rVV10 run on In4S3Se2Te (Cm) finished: density of states within about 0.4 eV of the Fermi level = 0.097 states/eV per atom
PET-OMat-S (machine-learned potential) run on monoclinic Ni3AgSn2Bi (Cm, no. 8) finished: volume = 18 Å³ per atom
DFT-PBEsol run on tetragonal La2Pd4AuSb3 (P-4m2, no. 115), neutral gold interstitial, simulation box of 30 atoms finished: largest shift of a host atom = 2.180 Å
DFT-PBEsol run on Ca2MgCu3Sn4 (C222), Li substituting for Ca, 1 in 6 finished: substitution energy = 1.6 eV
DFT (r2SCAN) run on tetragonal RhPdZnAl (P4mm, no. 99), rhodium-site silver, site fraction 1/8 (remark: doubtful: the cell may not be fully relaxed) finished: density of states within about 0.4 eV of the Fermi level = 0.347 states/eV per atom
DFT (r2SCAN) run on monoclinic Mg8NiPd5Cu2 (P2/m, no. 10) finished: energy of formation = -0.5 eV per atom
DFT-PBEsol run on CaAu2Si2, thin film exposing the (100) face, ca. 11 Å thick, outermost gold exchanged for nickel finished: density of states within about 0.2 eV of the Fermi level = 0.504 states/eV per atom
hybrid DFT (HSE06) run on tetragonal MgNiN (P4/mmm, no. 123), (110) slab, 8.8-Å-thick slab finished: net moment = 0.3 μB per atom
PET-OMat-S (machine-learned potential) run on tetragonal Ta4WRu (P4/mmm, no. 123) finished: bulk modulus = 222 GPa
MS0 run on orthorhombic Ca2Au3Al4Si2 (Cmmm, no. 65), (110) slab, 8.1-Å-thick slab (remark: doubtful: it includes the strain energy of another functional's geometry) finished: surface energy = 1.1 J/m²
hybrid DFT (HSE06) run on beta-GaS, sulfur-site vanadium, site fraction 1/16 (remark: doubtful: the moment doesn't fit the electron count, so bands are partly filled on this k-mesh) finished: calculated widest gap near the Fermi level = 0.525 eV, calculated gap between filled and empty levels = 0.000 eV, net spin moment of the cell = 3.5 μB, largest spin moment on one atom = 2.870 μB [expt.: undoped GaS (beta polytype, hexagonal, P63/mmc): band gap = 2.59 eV (77 K)]
DFT (LDA) run on monoclinic Ge3SiC (C2/m, no. 12), carbon-site phosphorus, site fraction 1/6 finished: density of states within about 0.4 eV of the Fermi level = 0.103 states/eV per atom